DFT results

PbSSeSn (R3m), +1% equibiaxial strain in (0001) / PET-MAD-S 1.6 (machine-learned potential) / energy relative to the unstrained cell 1.075 meV/atom / mean in-plane stress, positive in tension 0.643 GPa
AlAuCl4 (C2/m) / PBE+D3(BJ) / mean electron effective mass 0.49 electron masses
YAlO3 (yttrium orthoaluminate) (R-3c), +0.75% equibiaxial strain in (0001) / GGA-PBEsol / strain normal to the (0001) plane -0.379 %
B1 cadmium telluride, -3% equibiaxial strain in (001) / PBE+D3(BJ) / volume 26.2 Å³ per atom [experiment: unstrained CdTe (F-43m): volume 34.01 Å³/atom (diffraction)]
Nb2O5 (niobium pentoxide) (Pmmn), (010) plane strained biaxially by +2.25%, remaining dimensions unchanged / r2SCAN meta-GGA / mean electron effective mass 0.80 electron masses [experiment: Nb2O5 (α): electron mass 4 m_e (oxygen-deficient, n-type, Seebeck effect)]
Al10TiW (P312), uniaxial strain ε = -1% along [0001] / GGA-PBEsol / mean transverse strain 0.238 %
TaNbC2 (P3m1), on the lattice of TaNbN2 / r2SCAN meta-GGA / density of states at the Fermi level 0.603 states/eV per atom / mean Fermi velocity 4.341 10⁵ m/s
Mg2GeSiO6 (R3), -0.5% biaxial strain in the (0001) plane / MACE-MPA-0 (machine-learned potential) / energy relative to the unstrained cell 0.700 meV/atom / mean in-plane stress, positive in tension -2.375 GPa
AlGaO3 (R3c) / PBE0@PBE / computed smallest direct gap 6.495 eV [experiment: AlGaO3 (alloy, R-3c): band gap 6.45 eV (film, XPS energy-loss onset)]
Co5Cr2Ge5 (Cmcm) / GGA-PBE / formation energy 0.02 eV per atom
ordered WSe0.5Te1.5 (P3m1) / PBE0 / computed band gap 1.83 eV
InN (indium nitride) (F-43m), -1.6% equibiaxial strain in (001) / PET-MAD-S 1.6 (machine-learned potential) / energy relative to the unstrained cell 3.230 meV/atom / mean in-plane stress, positive in tension -2.169 GPa
Hf2CN (R-3m) / MACE-MPA-0 (machine-learned potential) / formation energy -1.46 eV per atom
Ge3SSeTe (P3m1) / PET-OMat-S (machine-learned potential) / bulk modulus 34 GPa
NbTe4W (P-6m2) / rVV10 / lowest optical phonon at the zone centre (negative if imaginary) 21.26 cm⁻¹
BHf6SiSn (P-6), in the Ti6BSnSi lattice / BLYP / density of states within about 0.2 eV of the Fermi level 0.585 states/eV per atom
Sc3InGa2N6 (C2) / GGA-PBEsol / computed band gap 1.55 eV
MoO6Re (P4/mmm), -1% equibiaxial strain in (001) / GGA-PBEsol / volume 13.2 Å³ per atom
B2 nickel monoaluminide, -0.5% equibiaxial strain in (001) / MEAM (force field) (remark: without LO-TO splitting) / highest zone-center phonon frequency 310 cm⁻¹
Na2Se3Sn (P-1) / GGA-PBE (remark: doubtful: it includes the strain energy of another functional's geometry) / formation energy -0.75 eV per atom
Co3S4 (tricobalt tetrasulfide) (Fd-3m), +2% equibiaxial strain in (001) / WC / computed band gap 0.00 eV
CuNiSn2 (Pmma) / GGA-PBE / density of states within about 0.2 eV of the Fermi level 0.425 states/eV per atom
Ba2LaNbO6 (Pmm2) / HSE06@PBE / computed band gap 4.39 eV
Sr3Zr2TiO9 (Cmmm) / SevenNet-0 (machine-learned potential) (remark: without LO-TO splitting) / highest zone-center phonon frequency 810 cm⁻¹